DFT results

TaMoCN (P3m1) by TPSS -> density of states within about 0.4 eV of the Fermi energy 0.310 states/eV per atom
MgZn2Te3 (P3m1, trigonal) by DFT-PBEsol -> atomic volume 30 Å³ per atom
BiSbSeTe2 (Cm, monoclinic) by PET-OMat-S+D3(BJ) (machine-learned potential) -> atomic volume 31 Å³ per atom
rock-salt vanadium carbide (Fm-3m, cubic) by DFT-PBEsol -> E_f -0.5 eV atom⁻¹ [measured: formation enthalpy -100.9 kJ/mol (298 K)]
Au2AgSn (P-6m2, hexagonal), (0001) plane strained biaxially by +1.6% by SevenNet-l3i5 (machine-learned potential) -> strain energy per atom 3.141 meV/atom, direction-averaged in-plane stress σip (positive for tension) 1.393 GPa
NaCl-type indium arsenide, (111) plane strained biaxially by -0.8% by DFT-r2SCAN -> density of states within about 0.2 eV of the Fermi energy 0.538 states/eV per atom, Fermi-surface average of vF 7.942 10⁵ m/s, strain energy per atom 1.065 meV/atom, direction-averaged in-plane stress σip (positive for tension) -1.006 GPa
NaSnFe2F9 (C2/c, monoclinic) by DFT-r2SCAN -> highest spin moment of any atom 4.260 μB
Ti3HfCP3 (R3m, rhombohedral) by PET-MAD-S 1.6 (machine-learned potential) -> single-crystal elastic constant C44 135.4 GPa
HgS (P63mc), +2.25% biaxial strain in the (0001) plane by Stillinger-Weber (force field) -> atomic volume 26 Å³ per atom [measured: unstrained HgS (F-43m): volume 25.05 Å³/atom (diffraction)]
RhCo3 (Cmmm, orthorhombic), (010) plane strained biaxially by +1.6% by DFT-PBEsol -> density of states within about 0.2 eV of the Fermi energy 1.324 states/eV per atom, spin polarization around the Fermi energy -57.68 %, highest spin moment of any atom 1.907 μB
InGaAl2S6 (Cm, monoclinic) by DFT-PBEsol -> calculated lowest direct bandgap 1.052 eV
beta-Fe2PO5 (I41/amd), +2% biaxial strain in the (001) plane by DFT-PBEsol -> magnetization M 0.0 μB/atom